Simulation summary

6R-tantalum disulfide [R3m], +3.6% shear strain between [11-20] and [0001]
functional: DFT (LDA)
calculated band gap: 0.00 eV

Cs2Zn2AsP [P-6m2]
functional: DFT-PBEsol
median energy of the optical transitions: 3.187 eV

Sc3Cu4 [I4/mmm], +1.6% biaxial strain in the (001) plane
functional: rev-vdW-DF2
density of states within about 0.2 eV of the Fermi level: 0.689 states/eV per atom
spin polarisation near the Fermi level: 36.51 %
largest spin moment on one atom: 0.275 μB

C10H8N2S2 [P21/c], at 3 GPa
functional: r2SCAN+rVV10
mean electron mass: 1.10 electron masses

MgFeMnV [F-43m]
functional: PBEsol+SOC
remark: doubtful
density of states within about 0.2 eV of the Fermi level: 0.897 states/eV per atom
largest spin moment on one atom: 1.898 μB
largest orbital moment on one atom, in size: 0.047 μB

ordered PbS₀.₂₅Se₀.₂₅Te₀.₅ [C2]
functional: PET-OMAD-S (machine-learned potential)
energy of formation: -0.43 eV per atom

KAuCl4 [P21/c], +2.4% uniaxial strain along [010]
functional: DFT-PBEsol
volume: 28.2 Å³ per atom
measured: unstrained KAuCl4 (P21/c): volume = 27.61 Å³/atom (diffraction)

Ga₂Y₂Sc₃N₇ [R3m], -2.4% biaxial strain in the (0001) plane
functional: DFT-r2SCAN
volume: 11.3 Å³ per atom

Ga₄NP₃ [P3m1], at 6 GPa
functional: PET-OMat-S+D3(BJ) (machine-learned potential)
volume: 16.9 Å³ per atom

C₅H₁₁NO₂ [P2₁/c], at 2 GPa
functional: MGGAC
remark: doubtful
hole mass (harmonic mean over directions): 3.640 m_e

PtCa₂ [Fm-3m]
functional: SevenNet-l3i5 (machine-learned potential)
energy of formation: -0.78 eV per atom

Ga2Al4P5As [P3m1], -4.5% biaxial strain in the (0001) plane, other dimensions held
functional: PET-OMAD-S (machine-learned potential)
energy relative to the unstrained cell: 55.92 meV/atom
mean in-plane stress, positive in tension: -10.54 GPa